First-principles data

MgAlCrS4 (Imma)
functional: HSE06
calculated E_gap: 2.8 eV

Hf₃SnO₈ (P1̄)
functional: HSE06
calculated E_gap: 5.6 eV

Bi₂In₂Se₅ (P3m1)
functional: evGW0
calculated E_gap: 1.0 eV

HfSn2O4 (P42/mbc)
functional: r2SCAN+rVV10
calculated E_gap: 2.1 eV

ordered Mg₀.₇₅Cd₀.₂₅Se (P4̄3m)
functional: HSE06
calculated E_gap: 3.0 eV

Al₂SiTe (I4̄2d)
functional: HSEsol
calculated E_gap: 1.5 eV

Ba₂LaBiO₆ (C2/m)
functional: HSE06
calculated E_gap: 3.5 eV
lab value: band gap = 1.6 eV (optical absorption)

Sc2OSe2 (Pnma)
functional: HSE06
calculated E_gap: 2.1 eV